Calculated properties

We ran TPSS on half-Heusler NiMgSb and found that its calculated Eg is 0.00 eV. We ran HSE on tetragonal BiSc2Sb in P4/mmm, no. 123 and found that its calculated Eg is 0.00 eV. We ran optB88-vdW on orthorhombic SnCa in Cmcm, no. 63 (at the lattice parameters of BaSn) and found that its calculated Eg is 0.00 eV. When rock-salt SrS in Fm-3m, no. 225 is calculated with GW (G₀W₀@PBE), the calculated Eg is 3.88 eV. Experiment gives it a band gap of 4.32 eV (an indirect gap, at an unstated temperature).